WC run on B2SbN (P-4m2, No. 115) finished: calculated band gap Eg = 0.00 eV
DFT-LDA run on CdZnO2 (P3m1) finished: modulus of rigidity (Hill average) = 24.68 GPa, VRH-averaged elastic modulus E = 69.64 GPa, elastic stiffness c11 = 155.8 GPa, elastic stiffness c12 = 104.7 GPa, elastic stiffness c13 = 111.2 GPa, elastic stiffness c33 = 223.6 GPa
GGA-PBEsol run on Zn2SSe (P3m1, No. 156), +3% isotropic strain within the (0001) plane finished: lowest zone-centre optic mode frequency (negative when imaginary) = 39.07 cm^-1, mean electronic dielectric constant ε∞ = 6.807, long-wavelength index of refraction (isotropic average) = 2.609
GGA-PBE run on Pb2SSe (P4/mmm, No. 123), -2.4% isotropic strain within the (001) plane finished: unit-cell edge length a = 4.223 angstrom, c-axis lattice parameter = 6.152 angstrom, density ρ = 7.953 g/cm^3, mean NN distance = 2.986 angstrom, shortest Pb–neighbor distance in the first coordination shell = 2.986 angstrom, longest Pb–neighbour distance in the first coordination sphere = 3.076 angstrom
GGA-PBEsol run on alpha-beryllium monoxide, uniaxial [0001] strain of -3% (remark: without LO-TO splitting) finished: highest phonon wavenumber at q = 0 (without LO–TO splitting) = 882 cm^-1 [measured: unstrained BeO (bromellite, P63mc): highest zone-centre phonon = 1097 cm⁻¹ (Raman)]
PBE+D3(BJ) run on PbSiN2 (P3m1, No. 156) finished: unit-cell edge length a = 3.119 angstrom, c-axis lattice parameter = 7.121 angstrom, density ρ = 7.290 g/cm^3, mean NN distance = 1.886 angstrom, shortest Pb–neighbor distance in the first coordination shell = 2.244 angstrom, longest Pb–neighbour distance in the first coordination sphere = 2.244 angstrom
GGA-PBE run on Al3As2Sb (P3m1, No. 156), strained +1.5% in shear between [11-20] and [1-100] finished: calculated minimum direct energy gap = 0.651 eV
GGA-PBE run on ZrTiSi4 (Amm2, No. 38), uniaxial [010] strain of -0.5% finished: DOS at the Fermi level = 0.201 states/eV per atom, E_strain = 0.268 meV per atom, uniaxial normal stress (compression negative) = -0.998 GPa
GGA-PBE run on CrZrCN (R3m, No. 160) (remark: not the ground state) finished: electronic DOS in a window of about ±0.2 eV centered on the Fermi energy = 0.490 states/eV per atom, mean magnitude of the group velocity on the Fermi surface = 3.244 10⁵ m/s, spin polarization P close to the Fermi level = 52.70 %, maximum local spin moment = 2.364 μ_B, Drude plasma energy ħω_p averaged over directions = 4.489 eV, Drude plasma frequency for light polarized in the basal plane = 4.377 eV
DFT-LDA run on GeSi3 (R3m), +0.75% biaxial strain in the (0001) plane (remark: without LO-TO splitting) finished: highest phonon wavenumber at q = 0 (without LO–TO splitting) = 494 cm^-1 [measured: Si0.75Ge0.25 (diamond-type random alloy, Fd-3m): highest zone-centre phonon = 502 cm⁻¹ (film, 300 K, Raman scattering)]
revPBE run on BaAlS2F (P4/mmm, No. 123) (remark: doubtful) finished: electronic DOS in a window of about ±0.2 eV centered on the Fermi energy = 0.023 states/eV per atom
GGA-PBEsol run on Mo3InSe3 (P63/m, No. 176), -3% (0001) biaxial strain, out-of-plane dimension fixed finished: calculated band gap Eg = 0.00 eV [measured: unstrained Mo3InSe3 (P63/m): band gap = 0 eV (a metal, no gap)]
GGA-PBE run on K2CdSe2O6 (R-3m), +1% biaxial strain in the (0001) plane, other dimensions held finished: mean NN distance = 2.001 angstrom, shortest O–neighbor distance in the first coordination shell = 1.732 angstrom, longest O–neighbour distance in the first coordination sphere = 1.732 angstrom
GGA-PBE run on Ni7Al2Ga2 (P-6m2, No. 187), -1% isotropic strain within the (0001) plane finished: strain component in the direction normal to (0001) = 0.503 %
CHGNet 0.3.0 (machine-learned potential) run on rutile germanium(IV) oxide finished: modulus of rigidity (Hill average) = 99.20 GPa, VRH-averaged elastic modulus E = 252.4 GPa, elastic stiffness c11 = 228.5 GPa, elastic stiffness c12 = 159.0 GPa, elastic stiffness c13 = 120.4 GPa, elastic stiffness c33 = 444.4 GPa [measured: shear modulus = 150.8 GPa (rutile structure, 298 K, isotropic average), Young's modulus = 378 GPa (tetragonal, isotropic average), C11 = 337.2 GPa (rutile structure, 298 K), C12 = 188.2 GPa (rutile structure, 298 K), C13 = 187.4 GPa (single crystal, ultrasonics), C33 = 599.4 GPa (rutile structure, 298 K)]
PET-OMat-S (machine-learned potential) run on RbLaS2 (R-3m, No. 166) finished: cell volume per atom = 31.1 Å³ per atom [measured: volume = 30.54 Å³/atom (293 K, diffraction)]
CHGNet 0.3.0 (machine-learned potential) run on La8N4S3Se3 (Pm) finished: cell volume per atom = 25.9 Å³ per atom
PET-OMat-S (machine-learned potential) run on GaAlSb2 (P3m1) finished: cell volume per atom = 30.2 Å³ per atom
rev-vdW-DF2 run on Sn5Ge3O8 (Cm, No. 8), pressurized to 1 GPa finished: unit-cell edge length a = 4.892 angstrom, unit-cell parameter b = 4.664 angstrom, c-axis lattice parameter = 22.78 angstrom, density ρ = 6.003 g/cm^3, mean NN distance = 2.030 angstrom
GLLB-SC run on SnGe2N4 (R3m) finished: effective mass of electrons = 0.16 mₑ
GGA-PBE run on SnGeSi2O8 (C2, No. 5) finished: effective mass of electrons = 0.61 mₑ
rev-vdW-DF2 run on SnGeSeTe (Pmn21, No. 31) finished: cell volume per atom = 27.6 Å³ per atom
LAK run on WRuIr2O8 (Pmmm) finished: electronic DOS in a window of about ±0.4 eV centered on the Fermi energy = 0.427 states/eV per atom
GGA-PBE run on Sn4CSi3 (Pmm2, No. 25) finished: ΔHf = 0.42 eV atom⁻¹